Computed values

crystal  space group  functional  static dielectric constant  experiment
Ba<sub>5</sub>Ta<sub>4</sub>O<sub>15</sub>  P-3m1  r2SCAN meta-GGA  37  static permittivity = 30 (ceramic, at microwave frequencies)
euclase (BeAlSiO<sub>4</sub>(OH))  -  DFT-LDA  7  static permittivity = 6.64 (a mean over directions, by parallel-plate capacitance, on a single crystal)
perovskite praseodymium scandate  -  B3LYP  25  PrScO3 (Pnma): static permittivity = 29 (film, along b, microwave microscopy)
cubic BAs  F-43m  HSE06 hybrid DFT  9  -
rock-salt rubidium fluoride  Fm-3m  r²SCAN0  6  static permittivity = 6.5 (NaCl structure, 300 K)
low-barium disilicate  -  r2SCAN meta-GGA  8  static permittivity = 6.7 (polycrystal, 92% dense, Hakki-Coleman resonator)
6H-B Ba<sub>3</sub>NiSb<sub>2</sub>O<sub>9</sub>  -  r²SCAN+U, with PBEsol+U's ε∞  19  Ba3NiSb2O9 (P63/mmc): static permittivity = 14 (ceramic, at 7.8 GHz)
zircon-type ZrSiO<sub>4</sub>  -  DFT-LDA  12  static permittivity = 12 (zircon, 293 K)
rock-salt CaO  Fm-3m  r²SCAN0  12  static permittivity = 11.8 (283 K, at 2 MHz)
STGS  P321  r²SCAN0  13  static permittivity = 13.1 (Ca3Ga2Ge4O14 type, single crystal, in the basal plane)
TbPO4  I41/amd  GGA-PBEsol  9  static permittivity = 8.5 (ceramic, microwave frequency)
galena (PbS)  Fm-3m  r²SCAN+D3  212  static permittivity = 170 (rock salt, 300 K)
orthorhombic antimony trisulfide  -  GGA-PBE  56  static permittivity = 180 (along c)
indium(III) telluride  Imm2  HSEsol  12  In2Te3 (F-43m): static permittivity = 16 (298 K)
magnesium tantalate  P4<sub>2</sub>/mnm  r²SCAN+rVV10  30  static permittivity = 28 (ceramic, 298 K)
RTA (rubidium titanyl arsenate)  -  HSEsol  17  -